DFT results

With DFT-HSE06, we obtain for I substituting for Te (site 2 of 3) in ordered Hg0.6Zn0.4Te in F222, No. 22 (1 out of 15) (remark: doubtful: it includes the strain energy of another functional's geometry) a substitutional energy of 0.78 eV.
With MS-B86bl, we obtain for a (110)-oriented Al2Ca3Ge4 surface in C2/m, No. 12 (15.4 Å thick film) (remark: doubtful: it includes the strain energy of another functional's geometry) a surface energy σ of 0.75 J/m².
Calculations on neutral interstitial H in Al3As2Sb in Pm, No. 6 (48-site supercell) with DFT-r2SCAN yield a maximum change in position of a host atom of 0.552 angstrom.
Calculations on Al2FeRu in Fm-3m, No. 225 with DFT-PBEsol (remark: without LO-TO splitting) yield a top zone-centre optical mode of 344 cm-1.
Calculations on a (010)-oriented CGe6Si surface in Cm, No. 8 (3.8 Å thick film) with DFT-r2SCAN yield a CBM depth below vacuum of 4.30 eV.
With DFT-HSE06, we obtain for Zn substituting for Cd (site 2 of 2) in Cd5HgSe6 in P31m, No. 157 (1 out of 15) (remark: doubtful: it includes the strain energy of another functional's geometry) a substitutional energy of -0.14 eV.
With r2SCAN+D3(BJ), we obtain for a neutral vacant Se site in CsHSe in R3m, No. 160 (relative to the pure elements, supercell of 36 atoms) (remark: doubtful: it includes the strain energy of another functional's geometry) an E_f of 2.39 eV.
With DFT-PBEsol, we obtain for a (010)-oriented AuCuRb2Te2 surface in C2/m, No. 12 (8.1 Å thick film) (remark: doubtful: the gap is so narrow that the bands may be crossed or inverted) a calculated bandgap energy of 0.04 eV.
Calculations on a (10-10)-oriented Sc2SiTe surface in R-3m, No. 166 (4.5 Å thick film) with DFT-HSE06 (remark: doubtful: it includes the strain energy of another functional's geometry) yield a surface energy σ of 1.03 J/m².
With DFT (LDA), we obtain for a sheet of SbBO3 in P-1 (1 layer) an electron effective mass m* of 1.19 m₀.
Calculations on Cl substituting for B in B2Ta3 in P4/mbm, No. 127 (1 out of 12) with r2SCAN+SOC yield a density of states within about 0.4 eV of the Fermi energy of 0.238 states/eV per atom.
Calculations on a (100)-oriented Ga3PtSr surface in Cmcm, No. 63 (9.4 Å thick film) with DFT-r2SCAN yield an average nearest-neighbour interatomic distance of 2.627 angstrom, a slab thickness between the outermost nuclei of 9.216 angstrom and a minimum nearest-neighbour distance of 2.422 angstrom.
Calculations on a (101)-oriented IrRu2Si3 surface in P4/mmm, No. 123 (11.2 Å thick film) with HSEsol (remark: doubtful: it includes the strain energy of another functional's geometry) yield a surface energy σ of 2.00 J/m².
Calculations on a (10-10)-oriented Ni3Pd surface in R-3m, No. 166 (5.9 Å thick film) with SOGGA yield a work function φ of 4.85 eV.
With DFT-r2SCAN, we obtain for Nb substituting for Ti in half-Heusler GePtTi in F-43m, No. 216 (1 out of 8) a substitutional energy of 1.75 eV.
With DFT-PBEsol, we obtain for a neutral vacant In site (site 5 of 7) in AsGaIn7Sb7 in P1, No. 1 (relative to the pure elements, supercell of 48 atoms) an E_f of 2.73 eV.
Calculations on Ca substituting for Sr in SrZrO3 in Pnma (1 in 8) with DFT-r2SCAN yield an a of 5.832 angstrom, a cell length b of 8.185 angstrom, a cell parameter along the c axis of 5.769 angstrom, a doped-site bond distance d_avg, averaged over the 8 nearest neighbours of 2.638 angstrom and a change in cell volume per atom of -0.825 %.
Calculations on AgSbSe in Pnma, No. 62 with DFT-r2SCAN yield a volume per atom of 29.5 A^3/atom.
Calculations on a (001)-oriented orthorhombic AlPdY surface (3.8 Å thick film) with DFT-HSE06 yield a density of states within about 0.2 eV of the Fermi energy of 0.623 states/eV per atom.
Calculations on Cl substituting for S (site 3 of 5) in a sheet of Hf2Zr2S5Te3 (1 in 15) with DFT-r2SCAN yield an a of 3.764 angstrom, a cell length b of 13.10 angstrom, a thickness t measured between outermost atomic centres of 3.862 angstrom, a doped-site bond distance d_avg, averaged over the 3 nearest neighbours of 2.741 angstrom and an areal strain based on area per atom of 0.452 %.
With HISS+SOC, we obtain for a (010)-oriented CuInSe3Sr surface in P2_1/m, No. 11 (10.1 Å thick film) a calculated bandgap energy of 2.34 eV.
With optB88-vdW, we obtain for Al2Mg6Sr in P4/mmm, No. 123 a calculated bandgap energy of 0.00 eV.
Calculations on Ti substituting for Si in Mg2SiO4 in Cmc21 (1 in 10) with DFT-r2SCAN yield a calculated largest gap near EF of 3.153 eV and a calculated energy separation between the highest filled and lowest empty states of 3.153 eV. Experiment gives undoped Mg2SiO4 (forsterite, Pnma) an optical gap of 7.5 eV (single crystal, onset of absorption, possibly excitonic, band gap may be higher, optical transmission).
With DFT-r2SCAN, we obtain for Ga substituting for Fe in Cs4FeO3 in P-1, No. 2 (1 out of 4) a substitutional energy of -0.08 eV.
Calculations on LiZrPtGa in F-43m with DFT-r2SCAN yield a calculated bandgap energy of 1.57 eV.
With DFT-r2SCAN, we obtain for FeNi5B6 in Amm2 a density of states within about 0.4 eV of the Fermi energy of 0.304 states/eV per atom, a DOS spin polarization near EF of -4.85 % and a maximum local spin moment of 1.591 μ_B.
With DFT-PBEsol, we obtain for Pb substituting for Ga (site 1 of 2) in ordered In0.75Ga0.25As in Cm, No. 8 (1 out of 6) a substitutional energy of 1.00 eV.
With DFT-HSE06, we obtain for Ag substituting for Al in gamma-titanium aluminide in P4/mmm, No. 123 (1 out of 16) a density of states within about 0.4 eV of the Fermi energy of 0.604 states/eV per atom.
With DFT-PBEsol, we obtain for Ca2O8Ru3 in C2/m, No. 12 (remark: doubtful) a volume per atom of 12.1 A^3/atom.
With DFT-r2SCAN, we obtain for a neutral Sn vacancy in a sheet of Sn3S4Se2 (36-atom cell) (remark: doubtful) a valence band maximum below the vacuum level of 6.18 eV.
With HISS, we obtain for the (001) surface of TiSe2 in Fd-3m (10.0 Å film) a calculated direct band gap of 0.888 eV. Experiment gives TiSe2 (P-3c1) a band gap of 0.15 eV (film, 1 layer, 10 K, ARPES).
Calculations on Si substituting for Ge in Ge2SbSc4 in I-42d, No. 122 (1 out of 8) with DFT-r2SCAN yield an a of 8.451 angstrom, a cell parameter along the c axis of 8.303 angstrom, a doped-site bond distance d_avg, averaged over the 8 nearest neighbours of 2.869 angstrom and a change in cell volume per atom of -0.190 %.